We ran r²SCAN on cubic SbRb3 [Fm-3m] and found that its V/N is 43.3 Å^3/atom. When ZrTiS2Se2 [P3m1] (-3% biaxial strain in the (0001) plane) is calculated with MACE-MPA-0+D3(BJ) (machine-learned potential), the V/N is 20.7 Å^3/atom. We ran GGA-PBEsol on SrYCo4C4 [F222] (-1% biaxial strain in the (001) plane) and found that its V/N is 11.1 Å^3/atom. When SnSi₂O₆ [C2, #5] (at 1.5 GPa) is calculated with r²SCAN, the V/N is 13.5 Å^3/atom. When Al3NAs2 [P3m1] is calculated with r²SCAN, the V/N is 18.3 Å^3/atom. We ran PBE+D4 on S [P3₁21, #152] (at 1.5 GPa) and found that its V/N is 21.2 Å^3/atom. Measurements on S (Fddd) at ambient pressure find a volume of 25.78 Å³/atom (diffraction). We ran r²SCAN on GaAl7P8 [Pm] (-2% uniaxial strain along [010]) and found that its V/N is 20.3 Å^3/atom. When Pb₂Sn₈Se₅Te₅ [Cm, #8] ((001) plane strained biaxially by -1.6%) is calculated with GGA-PBEsol, the V/N is 28.6 Å^3/atom. We ran GGA-PBEsol on Ga5PAs4 [R3m] (+1% biaxial strain in the (0001) plane) and found that its V/N is 22.5 Å^3/atom. We ran LDA on zinc-blende SnS and found that its V/N is 31.8 Å^3/atom. When SnS (Pnma) is measured, the volume is 24.31 Å³/atom (diffraction). We ran PET-MAD-S 1.6+D3(BJ) (machine-learned potential) on Sb₂Te₃ [R-3m, #166] and found that its V/N is 32.9 Å^3/atom. When Sb2Te3 (R-3m) is measured, the volume is 31.24 Å³/atom (diffraction). We ran PET-OMat-S (machine-learned potential) on Ga2AlSb3 [Imm2] (-3% uniaxial strain along [100]) and found that its V/N is 29.6 Å^3/atom. We ran PET-OMat-S (machine-learned potential) on RbSr₃AsSe₂ [P4/mmm, #123] ((001) plane strained biaxially by -3%) and found that its V/N is 35.7 Å^3/atom. When ZrNbN₂ [P-6m2, #187] ((0001) plane strained biaxially by -0.5%) is calculated with r²SCAN, the V/N is 11.3 Å^3/atom. When SrLaAlO₄ [I4mm, #107] is calculated with GGA-PBE, the V/N is 13.0 Å^3/atom. When rock-salt HfN [Fm-3m, #225] is calculated with GGA-PBE, the V/N is 11.7 Å^3/atom. Experimentally, HfN (Fm-3m) has a volume of 11.53 Å³/atom (diffraction).